DFT results

formula	symmetry	case	method	remark	result	experiment
MgBe₃Se₄	P-43m	-	PET-OMAD-S (machine-learned potential)	-	directionally averaged lattice thermal conductivity κ_L at 300 K 27.29 W/m-K; directionally averaged lattice thermal conductivity at 300 K without isotope scattering 32.20 W/m-K	-
CdZn₂S₂Se	I-4m2	-	PET-OMat-S (machine-learned potential)	-	directionally averaged lattice thermal conductivity κ_L at 300 K 11.80 W/m-K; κ_L perpendicular to c at 300 K 12.70 W/m-K; directionally averaged lattice thermal conductivity at 300 K without isotope scattering 12.27 W/m-K	-
delafossite ScCuO₂	R-3m	uniaxial strain ∥ [0001]: -2.4%	PET-MAD-S 1.6 (machine-learned potential)	-	directionally averaged lattice thermal conductivity κ_L at 300 K 20.22 W/m-K; κ_L perpendicular to c at 300 K 17.89 W/m-K; lattice thermal conductivity in the c direction at 300 K 24.88 W/m-K; directionally averaged lattice thermal conductivity at 300 K without isotope scattering 20.64 W/m-K	-
ordered Ga₀.₂₅Al₀.₇₅N	C2/m	-3% (001) biaxial strain	DFT (r2SCAN)	doubtful: two programs disagree under PBEsol	directionally averaged lattice thermal conductivity κ_L at 300 K 33.71 W/m-K	-
zircon-type yttrium vanadate	-	-	DFT (PBEsol)	-	directionally averaged lattice thermal conductivity κ_L at 300 K 8.579 W/m-K; κ_L perpendicular to c at 300 K 7.551 W/m-K; lattice thermal conductivity in the c direction at 300 K 10.63 W/m-K; directionally averaged lattice thermal conductivity at 300 K without isotope scattering 8.586 W/m-K	thermal conductivity = 7 W/(m K) (single crystal, along a, undoped, approximate literature average), thermal conductivity = 8.9 W/(m K) (in the basal plane, 295 K, quasi-one-dimensional flash method), thermal conductivity = 9.5 W/(m K) (single crystal, along c, undoped, approximate literature average)
In2Ga3As5	I-4m2	-	PET-MAD-S 1.6+D3(BJ) (machine-learned potential)	-	directionally averaged lattice thermal conductivity κ_L at 300 K 17.35 W/m-K; κ_L perpendicular to c at 300 K 19.90 W/m-K; directionally averaged lattice thermal conductivity at 300 K without isotope scattering 17.46 W/m-K	-
beta-trisilicon tetranitride	P6₃/m	+1% (0001) biaxial strain	PET-OMat-S (machine-learned potential)	-	directionally averaged lattice thermal conductivity κ_L at 300 K 155.9 W/m-K; κ_L perpendicular to c at 300 K 111.5 W/m-K; lattice thermal conductivity in the c direction at 300 K 244.7 W/m-K; directionally averaged lattice thermal conductivity at 300 K without isotope scattering 162.8 W/m-K	unstrained Si3N4 (P63/m): thermal conductivity = 69 W/(m K) (in the basal plane, 300 K), thermal conductivity = 180 W/(m K) (along c, 300 K); unstrained Si3N4 (β, P63/m): thermal conductivity = 0.3 W/(cm K) (ceramic, 298 K, hot-pressed)
ordered chalcopyrite zinc tin diphosphide	-	-1% (001) biaxial strain	PET-OMat-S+D3(BJ) (machine-learned potential)	-	directionally averaged lattice thermal conductivity κ_L at 300 K 40.40 W/m-K; κ_L perpendicular to c at 300 K 39.76 W/m-K; lattice thermal conductivity in the c direction at 300 K 41.69 W/m-K; directionally averaged lattice thermal conductivity at 300 K without isotope scattering 46.88 W/m-K	unstrained ZnSnP2 (I-42d): thermal conductivity = 4.2 W/(m K) (polycrystal, 300 K, flash thermal diffusivity)
ordered Zn₀.₂₅Cd₀.₇₅Te	Amm2	-	PET-OMat-S (machine-learned potential)	-	directionally averaged lattice thermal conductivity κ_L at 300 K 3.885 W/m-K; directionally averaged lattice thermal conductivity at 300 K without isotope scattering 3.947 W/m-K	-
Mg4SiGeO8	F-43m	-	DFT (r2SCAN)	-	directionally averaged lattice thermal conductivity κ_L at 300 K 25.11 W/m-K; directionally averaged lattice thermal conductivity at 300 K without isotope scattering 25.96 W/m-K	-
ordered HgSe₀.₈Te₀.₂	R3m	-	DFT (PBEsol)	doubtful: two programs disagree under PBEsol	directionally averaged lattice thermal conductivity κ_L at 300 K 0.883 W/m-K; κ_L perpendicular to c at 300 K 0.931 W/m-K; lattice thermal conductivity in the c direction at 300 K 0.787 W/m-K; directionally averaged lattice thermal conductivity at 300 K without isotope scattering 0.886 W/m-K	HgSe0.8Te0.2 (alloy, zincblende, F-43m): thermal conductivity = 0.74 W/(m K) (polycrystal, 293 K, lattice part)
ordered AlP₀.₂Sb₀.₈	I-4	-2.4% (001) biaxial strain	PET-OMAD-S (machine-learned potential)	-	directionally averaged lattice thermal conductivity κ_L at 300 K 20.56 W/m-K; κ_L perpendicular to c at 300 K 20.58 W/m-K; lattice thermal conductivity in the c direction at 300 K 20.52 W/m-K; directionally averaged lattice thermal conductivity at 300 K without isotope scattering 20.79 W/m-K	-
Be₃CdS₄	P-43m	-	DFT (r2SCAN)	-	directionally averaged lattice thermal conductivity κ_L at 300 K 17.40 W/m-K; directionally averaged lattice thermal conductivity at 300 K without isotope scattering 17.92 W/m-K	-
Mg3ZnO4	C2/m	-	PET-OMAD-S (machine-learned potential)	-	directionally averaged lattice thermal conductivity κ_L at 300 K 11.93 W/m-K; directionally averaged lattice thermal conductivity at 300 K without isotope scattering 12.36 W/m-K	-
BeCdO2	I-42d	at 6 GPa	PET-MAD-S 1.6 (machine-learned potential)	-	directionally averaged lattice thermal conductivity κ_L at 300 K 7.926 W/m-K; κ_L perpendicular to c at 300 K 8.623 W/m-K; lattice thermal conductivity in the c direction at 300 K 6.530 W/m-K; directionally averaged lattice thermal conductivity at 300 K without isotope scattering 8.078 W/m-K	-
ordered Mg₀.₅Zn₀.₅Te	P-4m2	uniaxial strain ∥ [001]: -1.2%	DFT (r2SCAN)	-	directionally averaged lattice thermal conductivity κ_L at 300 K 12.35 W/m-K; κ_L perpendicular to c at 300 K 12.92 W/m-K; lattice thermal conductivity in the c direction at 300 K 11.20 W/m-K; directionally averaged lattice thermal conductivity at 300 K without isotope scattering 12.85 W/m-K	-
Na₂SrS₂	P-3m1	-	DFT (r2SCAN)	-	directionally averaged lattice thermal conductivity κ_L at 300 K 3.901 W/m-K; κ_L perpendicular to c at 300 K 4.256 W/m-K; lattice thermal conductivity in the c direction at 300 K 3.190 W/m-K; directionally averaged lattice thermal conductivity at 300 K without isotope scattering 3.912 W/m-K	-
ZnIn₆SnN₈	P-42m	-	DFT (r2SCAN)	doubtful	directionally averaged lattice thermal conductivity κ_L at 300 K 47.82 W/m-K; κ_L perpendicular to c at 300 K 49.10 W/m-K; lattice thermal conductivity in the c direction at 300 K 45.26 W/m-K; directionally averaged lattice thermal conductivity at 300 K without isotope scattering 49.64 W/m-K	-
alpha-germanium(II) telluride	-	-	PET-OMAD-S (machine-learned potential)	-	directionally averaged lattice thermal conductivity κ_L at 300 K 5.691 W/m-K; κ_L perpendicular to c at 300 K 5.799 W/m-K; lattice thermal conductivity in the c direction at 300 K 5.475 W/m-K; directionally averaged lattice thermal conductivity at 300 K without isotope scattering 5.837 W/m-K	thermal conductivity = 2.04 W/(m K) (lattice part), thermal conductivity = 7 W/(m K) (300 K), thermal conductivity = 3.37 W/(m K) (rhombohedral, polycrystal, 7.8e+20 carriers per cm³, 298 K, lattice part)
cubic indium monophosphide	F-43m	-2.25% (110) biaxial strain	PET-MAD-S 1.6 (machine-learned potential)	-	directionally averaged lattice thermal conductivity κ_L at 300 K 68.18 W/m-K; directionally averaged lattice thermal conductivity at 300 K without isotope scattering 68.92 W/m-K	unstrained InP (cubic, F-43m): thermal conductivity = 70 W/(m K)
In₄AlAs₂Bi₃	Imm2	-	DFT (PBEsol)	doubtful; metallic, and in good metals electrons carry most of the heat; the lattice part leaves out scattering by electrons, so may be too high	directionally averaged lattice thermal conductivity κ_L at 300 K 1.566 W/m-K; directionally averaged lattice thermal conductivity at 300 K without isotope scattering 1.566 W/m-K	-
HfSnGe2O8	Pmmm	-	DFT (r2SCAN)	doubtful: two programs disagree under PBEsol	directionally averaged lattice thermal conductivity κ_L at 300 K 21.72 W/m-K; directionally averaged lattice thermal conductivity at 300 K without isotope scattering 22.14 W/m-K	-
La₄O₄TeS	Cmmm	-	DFT (r2SCAN)	-	directionally averaged lattice thermal conductivity κ_L at 300 K 2.753 W/m-K; directionally averaged lattice thermal conductivity at 300 K without isotope scattering 2.760 W/m-K	-
4H-ZnS	P63mc	at 7.5 GPa	PET-OMat-S (machine-learned potential)	-	directionally averaged lattice thermal conductivity κ_L at 300 K 31.23 W/m-K; κ_L perpendicular to c at 300 K 32.54 W/m-K; lattice thermal conductivity in the c direction at 300 K 28.62 W/m-K; directionally averaged lattice thermal conductivity at 300 K without isotope scattering 36.10 W/m-K	ZnS (cubic, F-43m): thermal conductivity = 27 W/(m K) (single crystal, undoped); ZnS (wurtzite, P63mc) at ambient pressure: thermal conductivity = 27 W/(m K) (in the basal plane); ZnS (zincblende, F-43m) at ambient pressure: thermal conductivity = 26.5 W/(m K) (273 K)
half-Heusler lithium zinc antimonide	-	-	PET-MAD-S 1.6 (machine-learned potential)	-	directionally averaged lattice thermal conductivity κ_L at 300 K 5.532 W/m-K; directionally averaged lattice thermal conductivity at 300 K without isotope scattering 5.635 W/m-K	-
Ga2AlAs3	I-4m2	at 0.5 GPa	PET-OMat-S+D3(BJ) (machine-learned potential)	-	directionally averaged lattice thermal conductivity κ_L at 300 K 30.09 W/m-K; κ_L perpendicular to c at 300 K 32.54 W/m-K; lattice thermal conductivity in the c direction at 300 K 25.20 W/m-K; directionally averaged lattice thermal conductivity at 300 K without isotope scattering 30.53 W/m-K	-
magnesium carbodiimide (MgCN₂)	R-3m	uniaxial strain ∥ [0001]: +2%	PET-MAD-S 1.6 (machine-learned potential)	-	directionally averaged lattice thermal conductivity κ_L at 300 K 24.12 W/m-K; κ_L perpendicular to c at 300 K 22.00 W/m-K; lattice thermal conductivity in the c direction at 300 K 28.34 W/m-K; directionally averaged lattice thermal conductivity at 300 K without isotope scattering 25.06 W/m-K	-
KRhS₂	P-3m1	-	DFT (r2SCAN)	doubtful: two programs disagree under PBEsol	directionally averaged lattice thermal conductivity κ_L at 300 K 13.78 W/m-K; directionally averaged lattice thermal conductivity at 300 K without isotope scattering 14.01 W/m-K	-
trilithium arsenide (Li₃As)	Fm-3m	-	DFT (PBEsol)	-	directionally averaged lattice thermal conductivity κ_L at 300 K 2.990 W/m-K; directionally averaged lattice thermal conductivity at 300 K without isotope scattering 3.015 W/m-K	-
CuAu-ordered Ga₀.₅Al₀.₅As	-	at p = 3 GPa	PET-OMat-S (machine-learned potential)	-	directionally averaged lattice thermal conductivity κ_L at 300 K 36.91 W/m-K; κ_L perpendicular to c at 300 K 37.63 W/m-K; lattice thermal conductivity in the c direction at 300 K 35.48 W/m-K; directionally averaged lattice thermal conductivity at 300 K without isotope scattering 37.42 W/m-K	Ga0.5Al0.5As (alloy, F-43m) at ambient pressure: thermal conductivity = 11 W/(m K) (alloy)
cubic zinc monoselenide	-	-	PET-OMAD-S (machine-learned potential)	-	directionally averaged lattice thermal conductivity κ_L at 300 K 18.96 W/m-K; directionally averaged lattice thermal conductivity at 300 K without isotope scattering 19.91 W/m-K	thermal conductivity = 0.19 W/(cm K) (298 K)
CaCdC₂N₄	R-3m	1/1 superlattice	PET-OMAD-S (machine-learned potential)	-	directionally averaged lattice thermal conductivity κ_L at 300 K 3.652 W/m-K; κ_L perpendicular to c at 300 K 4.379 W/m-K; lattice thermal conductivity in the c direction at 300 K 2.198 W/m-K; directionally averaged lattice thermal conductivity at 300 K without isotope scattering 3.674 W/m-K	-